Simulation summary

At the DFT-PBEsol level, CoRhCl6 (R-3) (at 12 GPa) shows a net magnetization of 0.00 Bohr magnetons per atom.

At the DFT (r2SCAN) level, MnFe3Ni3 (No. 160) shows a net magnetization of 2.00 Bohr magnetons per atom.

According to WC, Ti2CoVSi2 (No. 160) has a net magnetization of 0.24 Bohr magnetons per atom.

According to TASK, MnNiV2O7 (C2) (remark: not the ground state) has a net magnetization of 0.64 Bohr magnetons per atom.

According to DFT (r2SCAN), Ni9GaGe2 (No. 139) (I4/mmm-type order, 67% pairs of dissimilar atoms) has a net magnetization of 0.12 Bohr magnetons per atom.

At the DFT-PBEsol level, La4Co3Zn (No. 25) shows a net magnetization of 0.08 Bohr magnetons per atom.

At the r2SCAN+rVV10 level, Fe3SnS2 (No. 194) shows a net magnetization of 1.38 Bohr magnetons per atom.

According to DFT (LDA), MoFe4Au (No. 216) (remark: doubtful) has a net magnetization of 0.93 Bohr magnetons per atom.

At the r2SCAN+SOC level, L10 NiPt (No. 123) ((100) biaxial strain, ε = +2.4%) shows a net magnetization of 0.61 Bohr magnetons per atom. Measurements on unstrained NiPt (disordered, Fm-3m) find a saturation moment per atom of 0.25 μB (disordered, vibrating sample magnetometer).

According to DFT-PBEsol, Co2CrGaO6 (No. 146) (remark: doubtful: a reported test of magnetic order or of stability may not show what is said of it) has a net magnetization of 0.30 Bohr magnetons per atom.

At the DFT (r2SCAN) level, Ca2CrO4 (No. 139) (sheared by +1.5% between the [110] and [001] axes) shows a net magnetization of 0.29 Bohr magnetons per atom.

According to DFT-PBEsol, K2FeRuO6 (No. 160) (under uniaxial strain of -1.5% in the [0001] direction) has a net magnetization of 0.13 Bohr magnetons per atom.

At the DFT-PBEsol level, Fe3Pt2Ni (No. 156) shows a net magnetization of 1.56 Bohr magnetons per atom.

According to SCAN+rVV10, TiPt3Se6Te2 (No. 156) (fixed HfPt3Se6Te2 cell) has a net magnetization of 0.01 Bohr magnetons per atom.

According to LMBJ, ZrMnO4 (No. 14) (fixed TiMnO4 cell) has a net magnetization of 0.00 Bohr magnetons per atom.

According to HSE12, Sc4RhCo2Hg (No. 166) ((0001) biaxial strain, ε = +2.4%) has a net magnetization of 0.35 Bohr magnetons per atom.

According to DFT (r2SCAN), WMn2B4 (No. 71) ((010) biaxial strain, ε = +4.5%) has a net magnetization of 0.70 Bohr magnetons per atom.

According to hybrid DFT (HSE06), Sr2CuCrO3S (Pmmn) (spins parallel) has a net magnetization of 0.38 Bohr magnetons per atom.

At the DFT-PBEsol level, MgPt2Ni (No. 123) (AFM, alternating (001) planes) (remark: doubtful) shows a net magnetization of 0.19 Bohr magnetons per atom.

According to DFT (r2SCAN), Mn2FeCoC4 (No. 82) has a net magnetization of 0.39 Bohr magnetons per atom.

According to BEEF-vdW, MnPd5 (No. 38) has a net magnetization of 0.89 Bohr magnetons per atom.

According to DFT (LDA), CuFeSb (P4/nmm) has a net magnetization of 0.72 Bohr magnetons per atom. In experiments on CuFeSb (P4/nmm), the saturation moment per atom is 0.5667 μB (polycrystal, 2 K, SQUID magnetometry).

At the TASK level, Co3Cu5 (No. 123) shows a net magnetization of 0.69 Bohr magnetons per atom.

According to PBEsol+SOC, L10 NiFe (sheared by +1.12% between the [001] and [100] axes) has a net magnetization of 1.57 Bohr magnetons per atom. As measured, unstrained Fe0.5Ni0.5 (alloy, Fm-3m) has a saturation moment per atom of 1.65 μB (magnetisation).